Calculated properties

Calculations on W2Fe3P (P6_3/mmc, hexagonal) with r2SCAN (remark: doubtful) yield a cell volume per atom of 12 Å³/atom.
With PET-OMat-S (machine-learned potential), we obtain for V2CoNi3 (P4/mmm, tetragonal) a compression modulus of 195 GPa.
With TASK, we obtain for SrTaNO2 (Pmc2_1, orthorhombic) (-2% [010] uniaxial strain) an absorption edge at α = 10 μm⁻¹ of 3.590 eV, a reflectance at 589 nm of 17.77 %, a refractive index n (λ = 589 nm) of 2.458, a k at 589 nm of 0.004, a refractive index n (λ = 193 nm) of 2.281 and a k at 193 nm of 1.042.
Calculations on UCu2Si2 (P4/nmm, tetragonal) ((100) biaxial strain, ε∥ = +3%, ε⊥ = 0) with r2SCAN yield a total magnetic moment per atom of 0.5 μB/atom. When unstrained UCu2Si2 (I4/mmm) is measured, the saturation moment per atom is 0.35 μB (single crystal, 2 K, magnetisation).
With HSE06, we obtain for Fe3CoPtNi7 (Pmmm, orthorhombic) ((001) plane strained biaxially by +1%) a N(E) within ~0.4 eV of EF of 0.203 states/eV per atom, a spin polarization P close to the Fermi level of -5.62 %, a largest local spin magnetic moment μ_spin of 3.528 μB, a strain-induced change in total energy of 1.644 meV atom⁻¹ and an average in-plane normal stress (+ tensile, − compressive) of 2.128 GPa.
With HSE12s, we obtain for Ti2PdSb3 (P-4m2, tetragonal) a N(E) within ~0.2 eV of EF of 0.428 states/eV per atom.
With r2SCAN, we obtain for SrNiRuGe2 (I-4m2, tetragonal) a formation energy from the elements of -0.5 eV atom⁻¹.
Calculations on Au2AlGaSe4 (I222, orthorhombic) with PET-MAD-S 1.6+D3(BJ) (machine-learned potential) yield a compression modulus of 28 GPa.
With HISS, we obtain for FeCo2Pb (Fm-3m) a minimum optical phonon frequency ω_min at the Γ point (imaginary modes negative) of 106.1 cm⁻¹.
Calculations on KAlSe2 (I4/mcm, tetragonal) ((001) plane strained biaxially by +1.2%) with HSE06 yield an absorption edge at α = 10 μm⁻¹ of 4.775 eV, a reflectance at 589 nm of 13.77 %, a refractive index n (λ = 589 nm) of 2.180, a k at 589 nm of 0.000, a refractive index n (λ = 193 nm) of 2.597 and a k at 193 nm of 1.565.
Calculations on Ru2RhCo4Ni (P4/mmm, tetragonal) with MACE-MPA-0 (machine-learned potential) yield a formation energy from the elements of 0.1 eV atom⁻¹.
With B3PW91, we obtain for tetragonal BaMoO4 ((001) plane strained biaxially by -3%) a calculated smallest direct gap of 6.095 eV. Experimentally, unstrained BaMoO4 (scheelite, I41/a) has an optical gap of 4.5 eV (powder, ball-milled 5 h at 500 rpm, crystallite size 24 nm, UV-Vis absorption).